Calculated properties

compound  space group  case  method  V/N [Å^3/atom]  measured
KMgH3  Pm-3m  -  vdW-DF-cx  13.2  volume 13.04 Å³/atom (diffraction)
LiLuO2  I4_1/amd  -  GGA-PBEsol  11.7  -
TiNbCu2  Pmmm  -  GGA-PBEsol  14.1  -
Cd3HgSe4  P-43m  -  Stillinger-Weber (force field)  27.8  -
zinc-blende InP  F-43m  -  GGA-PBEsol  25.4  volume 25.41 Å³/atom (diffraction)
CdMgTe2  P3m1  -  GGA-PBE  35.4  -
A-type La2O3  -  -0.5% [11-20] uniaxial strain  GGA-PBEsol  15.9  unstrained La2O3 (Ia-3): volume 18.62 Å³/atom (diffraction)
Ti2Pt2GeSi  P-4m2  -  PET-OMAD-S (machine-learned potential)  16.9  -
LiBO2  I-42d  +1.5% equibiaxial strain in (001)  PET-OMAD-S (machine-learned potential)  7.3  unstrained LiBO2 (P21/c): volume 9.26 Å³/atom (diffraction)
stishovite (SiO2)  P42/mnm  -2.4% uniaxial strain along [110]  PET-OMAD-S (machine-learned potential)  7.7  unstrained SiO2 (P42/mnm): volume 7.75 Å³/atom (diffraction)
NbAs  P6_3/mmc  -  PET-MAD-S 1.6 (machine-learned potential)  17.7  NbAs (I41md): volume 17.39 Å³/atom (diffraction)
cubic diamond (C)  -  +1% equibiaxial strain in (001)  GFN1-xTB (tight binding)  5.7  unstrained C (Fd-3m): volume 5.67 Å³/atom (323 K, diffraction)
rock-salt KF  -  -  GGA-PBE  19.9  volume 19.11 Å³/atom (diffraction)
Sc3AlN4  I4/mmm  -0.5% equibiaxial strain in (001)  MACE-MPA-0 (machine-learned potential)  10.7  -
Mg2ZnO3  P-3m1  -  r²SCAN  9.4  -
wurtzite BP  -  at a pressure of 2 GPa  r²SCAN  11.5  BP (F-43m) at ambient pressure: volume 11.68 Å³/atom (diffraction)
Al4Sb3P  P-43m  -  PET-MAD-S 1.6+D3(BJ) (machine-learned potential)  26.6  -
Ba2N  R-3m  -  optB88-vdW  33.2  volume 35.03 Å³/atom (293 K, diffraction)
zinc-blende GaAs  -  at a pressure of 8 GPa  r²SCAN  21.0  GaAs (F-43m) at ambient pressure: volume 22.59 Å³/atom (diffraction)
β-PbO2  P4_2/mnm  at a pressure of 6 GPa  r²SCAN  13.6  PbO2 (P42/mnm) at ambient pressure: volume 13.87 Å³/atom (diffraction)
Ti2AlC MAX phase  -  -  SevenNet-0 (machine-learned potential)  14.0  -
LiGa3  Pm-3m  -  DFT-LDA  15.2  -
RhPtIr2  P4/mmm  -  GGA-PBEsol  14.5  -
Nb3MoN4  P-6m2  -  AM05  10.3  -